Calculated properties

SevenNet-l3i5 (machine-learned potential) gives TiPrGe (P4/nmm, #129) ((100)-plane biaxial strain: +2.4%) a volume of 23.4 Å³/atom. Experiment gives unstrained TiPrGe (P4/nmm) a volume of 22.24 Å³/atom (diffraction).
PBEsol predicts that Hf2GaRbO6 (P4/mmm, #123) ((110)-plane biaxial strain: +1.5%) has a volume of 14.7 Å³/atom.
r²SCAN+D3(BJ) gives C2H6Cl5SeTa (Cmc2_1, #36) ((001)-plane biaxial strain: +2%) a volume of 17.6 Å³/atom.
PBEsol predicts that AlLaBi2O6 (P4/mmm, #123) has a volume of 14.2 Å³/atom.
MS-PBEl gives NiCr3 (Pm-3n, #223) a volume of 11.0 Å³/atom.
CHGNet 0.3.0 (machine-learned potential) predicts that Li2SrGeSe4 (I-42m) (at 2 GPa) has a volume of 22.7 Å³/atom.
PBEsol predicts that FeRu2V5 (I4/mmm, #139) (+1% uniaxial deformation along [001]) has a volume of 12.6 Å³/atom.
PBEsol predicts that RhNiAg2Al4 (Imm2) has a volume of 14.1 Å³/atom.
PBEsol predicts that Pd5YCdAsP (P4mm, #99) has a volume of 16.3 Å³/atom.
r2SCAN gives Zn2Sn2SeTe3 (R-3m, #166) a volume of 26.3 Å³/atom.
N12 gives BiSnRb (P6_3mc, #186) a volume of 41.4 Å³/atom.
PET-OMat-S (machine-learned potential) gives SiC (P-4m2, #115) ((001)-plane biaxial strain: +0.5%) a volume of 10.9 Å³/atom. Experimentally, unstrained SiC (R3m) has a volume of 10.33 Å³/atom (diffraction).
BLYP predicts that Au3Ti (Pm-3m, #221) (remark: doubtful) has a volume of 19.0 Å³/atom.
PBEsol gives TiCa2O4 (P4_122, #91) (+1% uniaxial deformation along [001]) a volume of 13.4 Å³/atom.
PET-OMat-S (machine-learned potential) gives SnGe2C3Si2 (P1, #1) ((001)-plane biaxial strain: -2.4%) a volume of 14.1 Å³/atom.
r2SCAN predicts that Zr5Hf2C3N4 (R3m, #160) (under 4 GPa) has a volume of 12.2 Å³/atom.
r²SCAN+rVV10 predicts that Nb2FeS6 (Cm, #8) (-0.8% uniaxial deformation along [010]) has a volume of 18.3 Å³/atom.
PBEsol predicts that CsTiSe2 (C2/c) (-2% biaxial strain in the (100) plane) has a volume of 33.3 Å³/atom.
r²SCAN+D3(BJ) gives CH6N4O4 (P2_1/c, #14) a volume of 8.6 Å³/atom. Experimentally, CH6N4O4 (P21/c) has a volume of 9.09 Å³/atom (296 K, diffraction).
PBEsol gives YbCs2BrCl3 (Cmcm, #63) a volume of 34.6 Å³/atom.
PET-OMAD-S (machine-learned potential) predicts that Cd3PtAu2 (P4/mmm) has a volume of 17.7 Å³/atom.
r2SCAN gives AgAlF6 (R-3, #148) a volume of 11.7 Å³/atom.
PBEsol+D3(BJ) predicts that ordered ZnS0.25Te0.75 (P-43m, #215) has a volume of 25.4 Å³/atom.
HSE06+D3 predicts that C6Br4O6Ru2 (C2/m, #12) (under 8 GPa) has a volume of 15.3 Å³/atom.
r²SCAN+D3(BJ) predicts that C26H12Cl4GaSe14 (P21/m) has a volume of 16.6 Å³/atom.
PBEsol predicts that LaCuOTe (P4/nmm, #129) has a volume of 19.6 Å³/atom.
r2SCAN gives Cd5MgS4Te2 (P3m1, #156) a volume of 28.1 Å³/atom.
r2SCAN predicts that FeCo2Zn (Fm-3m) has a volume of 11.4 Å³/atom.
r2SCAN gives Mo2S3 (P2_1/m, #11) a volume of 16.7 Å³/atom. When Mo2S3 (P21/m) is measured, the volume is 16.48 Å³/atom (diffraction).
PBEsol predicts that chalcopyrite-type SnZnSb2 (+1.5% uniaxial deformation along [100]) has a volume of 31.2 Å³/atom.
PBEsol gives Co3Fe5Ti (Imm2, #44) (remark: doubtful) a volume of 11.3 Å³/atom.
MACE-MPA-0 (machine-learned potential) gives rock-salt InP a volume of 21.1 Å³/atom. Experiment gives InP (F-43m) a volume of 25.03 Å³/atom (diffraction).